Task: estimate the GGA-PBEsol result for Li₂MnCr₃O₈ in P6₃mc.
Answer: largest on-site spin moment 3.180 μ_B

Task: estimate the GGA-PBEsol result for Sr₂TiBiO₆ in P4/mmm (using the Sr₂TiNbO₆ cell parameters).
Answer: average nearest-neighbour interatomic distance 2.088 angstrom and mean bond length between the Bi site and its 6 nearest neighbours 2.054 angstrom

Q: What does GFN1-xTB (tight binding) give for Mo₃ReS₈ in Imm2 (remark: doubtful: it relaxed to a cell whose proportions differ from the given one's by over 8%)?
A: The N(E) within ~0.4 eV of E_F is 0.228 states/eV per atom.

Q: What does CHGNet 0.3.0 (machine-learned potential) give for ZrCu in Pm-3m (-0.75% biaxial strain in the (001) plane)?
A: The mean atomic volume is 17.5 Å³/atom.

Q: What does SCAN give for Ca₃Au₈ in Im-3m (6 GPa)?
A: The N(E) within ~0.4 eV of E_F is 0.386 states/eV per atom.

Q: What does LDA give for PI₃ in P6₃?
A: The B_0 is 25 GPa.

Q: What does PBE+D3(BJ) give for HfZrNbN3 in P3m1?
A: The N(E) within ~0.2 eV of E_F is 0.358 states/eV per atom.

Task: estimate the GGA-PBE result for InGaSe₃ in R3c (remark: doubtful).
Answer: N(E) within ~0.2 eV of E_F 0.032 states/eV per atom

Q: What does PBE+D3(BJ) give for HfTiI₈ in P2 ([010] axis strained uniaxially by -1%)?
A: The unit-cell parameter a is 6.913 angstrom, the cell length b is 8.158 angstrom, the c lattice constant is 7.081 angstrom, the calculated density is 5.441 g/cm^3, the average nearest-neighbour interatomic distance is 2.713 angstrom and the minimum distance from I to its nearest neighbors is 2.582 angstrom.

Q: What does SevenNet-0+D3(BJ) (machine-learned potential) give for BiSbSeTe2 in P21/m (+2.4% biaxial strain in the (010) plane, other dimensions held) (remark: without LO-TO splitting)?
A: The highest phonon wavenumber at q = 0 (without LO–TO splitting) is 168 cm-1.

Q: What does LDA give for Ge in Ia-3?
A: The mean atomic volume is 20.1 Å³/atom.
As measured, Ge (Fd-3m) has a volume of 22.63 Å³/atom (298 K, diffraction).

Task: estimate the GGA-PBE result for HfZrGeO₆ in P3m1.
Answer: mean atomic volume 10.5 Å³/atom

Task: estimate the GGA-PBEsol result for MnPdF₄ in Cmmm (FM state).
Answer: largest on-site spin moment 3.670 μ_B

Q: What does MACE-MPA-0 (machine-learned potential) give for rock-salt CsBr?
A: The mean atomic volume is 49.4 Å³/atom.

Q: What does Tersoff (force field) give for CSi₇ in Pm (-4.5% [100] uniaxial strain, lateral dimensions fixed)?
A: The strain energy per atom is 26.58 meV/atom and the uniaxial stress (+ tensile, − compressive) is -11.43 GPa.

Q: What does GGA-PBEsol give for cubic NbN?
A: The B_0 is 336 GPa.
In the lab, NbN (Fm-3m) shows a bulk modulus of 292 GPa (single crystal, from measured single-crystal elastic constants).

Task: estimate the rVV10 result for CuH₄CoO₄ in P-1.
Answer: calculated density 3.817 g/cm^3, average nearest-neighbour interatomic distance 1.188 angstrom, unit-cell parameter a 3.302 angstrom, cell length b 4.613 angstrom, c lattice constant 5.499 angstrom and mean bond length between the Co site and its 6 nearest neighbours 2.120 angstrom

Q: What does GGA-PBE give for a 2D sheet of SnTe (+0.75% in-plane uniaxial strain perpendicular to the shortest lattice vector) (remark: doubtful: the k-points may have missed a band edge, or a crossing of bands)?
A: The E_vac − E_CBM is 3.46 eV.

Q: What does r2SCAN+D3(BJ) give for Be₄I₅Br₃ in P1 (1 GPa)?
A: The mean atomic volume is 29.4 Å³/atom.

Task: estimate the SevenNet-l3i5 (machine-learned potential) result for Ta₃WC₄ in C2/m (C2/m chemical order, 46% hetero-pairs).
Answer: configurational energy (C2/c ordering taken as zero) 8.715 meV/atom

Task: estimate the bond-order (force field) result for Cd₃SeTe₂ in P3m1 (3 GPa).
Answer: lowest zone-center optical phonon frequency (negative if imaginary) 39.62 cm-1

Q: What does PBE+D3(BJ) give for InGa₃TeSe₃ in P3m1 (under biaxial strain of -2.4% in the (0001) plane, other dimensions fixed)?
A: The average nearest-neighbour interatomic distance is 2.535 angstrom, the minimum distance from Se to its nearest neighbors is 2.487 angstrom and the longest Se bond length in the first coordination shell is 2.615 angstrom.

Q: What does HSE06@PBE give for SrMgH4 in Cmc21 (at 4 GPa)?
A: The calculated bandgap is 3.52 eV.

Q: What does GGA-PBEsol give for La₂FeAlO₆ in C2/m?
A: The largest on-site spin moment is 3.957 μ_B.

Task: estimate the GGA-PBEsol result for MnSe in P6₃/mmc (remark: not the ground state).
Answer: mean atomic volume 17.5 Å³/atom
In experiments on MnSe (P63mc), the volume is 24.70 Å³/atom (diffraction).

Task: estimate the GGA-PBE result for Y2ScInN4 in R3m (-0.5% biaxial strain in the (11-20) plane).
Answer: strain perpendicular to the (11-20) plane 0.290 %

Task: estimate the GGA-PBEsol result for Li₈HfO₆ in R-3 (biaxial ε_∥ = -2.4%, (11-20) plane).
Answer: strain energy per atom 7.129 meV/atom and average in-plane stress (σ_xx + σ_yy)/2 (tensile > 0) -5.383 GPa

Q: What does SevenNet-l3i5 (machine-learned potential) give for CoPtAgAl in P4mm?
A: The B_0 is 197 GPa.

Q: What does PET-OMat-S+D3(BJ) (machine-learned potential) give for In₄AlP₅ in R3m ([0001] axis strained uniaxially by +2%)?
A: The mean atomic volume is 24.7 Å³/atom.

Q: What does GGA-PBEsol give for Zr₃HfO₈ in P-4m2 (under biaxial strain of +2.25% in the (001) plane, other dimensions fixed) (remark: without LO-TO splitting)?
A: The highest phonon wavenumber at q = 0 (without LO–TO splitting) is 624 cm-1.

Task: estimate the SevenNet-0+D3(BJ) (machine-learned potential) result for β-Ga₂O₃ in C2/m.
Answer: B_0 159 GPa
In the lab, it shows a bulk modulus of 202 GPa (β).

Q: What does LDA give for TiBiFe2O6 in R3?
A: The magnetic moment is 0.02 μB per atom.